| crystal | symmetry | case | functional | remark | result | experiment |
|---|---|---|---|---|---|---|
| Cd2 Mg1 Sb2 | P3̄m1 | - | MACE-MPA-0 (machine-learned potential) | - | ΔH_f -0.1 eV per atom | - |
| HgMg3Se3Te | P3m1 | +2.4% biaxial strain in the (11-20) plane, other dimensions held | hybrid DFT (HSE06) | - | average nearest-neighbor distance 2.667 Å; minimum distance from Hg to its nearest neighbors 2.712 Å; first-shell Hg bond distance (max.) 2.801 Å | - |
| Ir1 P1 Sb1 | P2₁/c | biaxial ε_∥ = +3%, (001) plane | SevenNet-0 (machine-learned potential) | - | E_strain 14.91 meV/atom; average of the two in-plane principal stresses (tension taken as positive) 4.112 GPa | - |
| Hf4Ga2CN | P-3m1 | - | hybrid DFT (HSE06) | - | calculated E_g 0.0 eV | - |
| Mg1 Te2 Zn1 | R3m | - | DFT (r2SCAN) | - | cell length a 4.436 Å; unit cell dimension c 21.90 Å; density 4.604 g cm⁻³; average nearest-neighbor distance 2.689 Å; minimum distance from Zn to its nearest neighbors 2.654 Å; first-shell Zn bond distance (max.) 2.694 Å | - |
| C15 NbCo₂ | - | biaxial ε_∥ = +1%, (001) plane | SCAN | - | N(E) within ~0.2 eV of E_F 1.487 states/eV per atom | - |
| Ag2 F6 Sn1 | P3̄1m | - | r2SCAN+D3(BJ)-ATM | - | average high-frequency dielectric constant 2.661; mean long-wavelength refractive index 1.631 | - |
| As3 P1 Si2 Zn2 | C2 | biaxial ε_∥ = +1%, (001) plane | evGW0@r2SCAN | - | calculated direct band gap 1.797 eV | - |
| Hf1 S2 Se4 Zr2 | P3m1 | ε_biax = +1.5% in the (0001) plane, all other strains zero | rVV10 | - | E_strain 4.817 meV/atom; average of the two in-plane principal stresses (tension taken as positive) 1.999 GPa | - |
| Cd2 Te3 Zn1 | P3m1 | - | DFT (r2SCAN) | without LO-TO splitting | highest-frequency Γ mode without LO–TO splitting 178 cm-1 | - |
| Al3Ga5Si4O20 | P1 | - | hybrid DFT (HSE06) | doubtful: it includes the strain energy of another functional's geometry | mixing energy relative to Al₂SiO₅ and Ga₂SiO₅ in the Pnnm structure 4.185 meV/atom | - |
| MoCl6 | P-31m | at 0.5 GPa | HSE06+D3 | - | cell length a 6.089 Å; unit cell dimension c 5.586 Å; density 2.858 g cm⁻³; average nearest-neighbor distance 2.274 Å; minimum distance from Mo to its nearest neighbors 2.274 Å; first-shell Mo bond distance (max.) 2.274 Å | - |
| Al1 Ge1 Mn2 | I4mm | - | DFT (r2SCAN) | doubtful: the cells may be in different spin or electronic states, so their differences needn't come from the stated change | density 6.535 g cm⁻³; average nearest-neighbor distance 2.429 Å; cell length a 2.743 Å; unit cell dimension c 14.15 Å; Al-site bond length averaged over the 10 nearest neighbours 2.646 Å | - |
| Ni1 Ta2 V1 | P4/mmm | - | hybrid DFT (HSE06) | - | lowest zone-center optical phonon frequency (negative if imaginary) 94.47 cm-1 | - |
| Sr2Ge | Fm-3m | -0.5% uniaxial strain along [111] | SevenNet-0 (machine-learned potential) | - | atomic volume 37 Å³/atom | unstrained Sr2Ge (Pnma): volume = 33.67 Å³/atom (diffraction) |
| Be4 S3 Se1 | I4mm | - | HSE06+D3 | - | largest normal-mode wavenumber at the simulation cell's Brillouin-zone center 706.4 cm-1; mixing energy relative to BeSe and BeS in the P4/nmm structure 3.328 meV/atom | - |
| CF5NS2 | P-1 | at 4 GPa | r2SCAN+D3(BJ) | without LO-TO splitting | highest-frequency Γ mode without LO–TO splitting 1987 cm-1 | - |
| O8 Pb1 Sn1 Sr4 | C2/m | - | hybrid DFT (HSE06) | doubtful | reciprocal of the direction-averaged inverse hole effective mass 2.071 m_0 | - |
| Ga1 V1 | Cmcm | biaxial ε_∥ = -0.75%, (001) plane | DFT-PBEsol | without LO-TO splitting | highest-frequency Γ mode without LO–TO splitting 321 cm-1 | - |
| Br4 Cs1 I2 In2 Y1 | P1 | - | DFT (r2SCAN) | - | atomic volume 41 Å³/atom | - |
| Si1 Sr1 Zn1 | P6₃/mmc | - | DFT (r2SCAN) | without LO-TO splitting | highest-frequency Γ mode without LO–TO splitting 293 cm-1 | - |
| ZnN2 | P6/mmm | - | DFT-PBEsol | - | density 4.012 g cm⁻³; average nearest-neighbor distance 1.546 Å; cell length a 2.749 Å; unit cell dimension c 5.906 Å; Zn-site bond length averaged over the 10 nearest neighbours 2.831 Å | - |
| Cs2MoOF5 | I4mm | -3.6% biaxial strain in the (001) plane, other dimensions held | hybrid DFT (HSE06) | - | lowest zone-center optical phonon frequency (negative if imaginary) 52.09 cm-1 | - |
| MgSeO4 | I-4 | - | MACE-MPA-0+D3(BJ) (machine-learned potential) | - | elastic stiffness constant C44 1.30 GPa; VRH Poisson's ratio 0.343; v_L (polycrystal) 2.394 km/s; v_t (polycrystal) 1.171 km/s; Debye temperature from elastic constants 149.3 K | - |